Calculated properties

HSE06+D3 predicts that Al₂GeTe₄ (R3̄m) has a computed minimum direct band gap of 1.58 eV, a mass density of 5.12 g cm⁻³ and an energy above the convex hull of competing phases of 62 meV per atom.
HSE06 hybrid DFT gives r-BN (R3m) a computed minimum direct band gap of 6.10 eV. Experimentally, BN (hexagonal (layered), P63/mmc) has a smallest direct gap of 6.42 eV (film, 300 K, photocurrent excitation spectroscopy).
HSE06 hybrid DFT gives ordered Sb₂Te₀.₅Se₂.₅ (R3m) a computed minimum direct band gap of 0.25 eV.
HSE06 hybrid DFT gives Si₇Se₁₂S₂ (I4̄2d) a computed minimum direct band gap of 3.03 eV, a mass density of 3.01 g cm⁻³ and an energy above the convex hull of competing phases of 34 meV per atom.
r2SCAN+rVV10 predicts that rock-salt CaSe (Fm3̄m) has a computed minimum direct band gap of 3.41 eV. In the lab, it shows a smallest direct gap of 4.9 eV (at an unstated temperature).
HSE06 hybrid DFT predicts that Mn₂BaOTe₂ (Imm2) has a computed minimum direct band gap of 2.61 eV.
HSE06 hybrid DFT gives Tm₃Ca₂As₃TeS (Cm) (remark: 4f levels left out) a computed minimum direct band gap of 1.23 eV.
HSE06 hybrid DFT predicts that Al₄AgK₃O₈ (P2₁2₁2₁) has a computed minimum direct band gap of 4.37 eV.
HSE06 hybrid DFT predicts that AcP (Fm-3m) has a computed minimum direct band gap of 0.72 eV.
HSE06 hybrid DFT gives SnWO4 (P21/c) a computed minimum direct band gap of 3.18 eV. As measured, SnWO4 (β, P213) has a band gap of 2.7 eV (approximate).
HSE06+D3 gives SnGaInCdP₄ (I4̄) a computed minimum direct band gap of 1.62 eV, a computed band gap with SOC of 1.60 eV, a mass density of 4.83 g cm⁻³ and an energy above the convex hull of competing phases of 8 meV per atom.
HSE06 hybrid DFT gives Tl4SnTe3 (I4/mcm) a computed minimum direct band gap of 0.22 eV.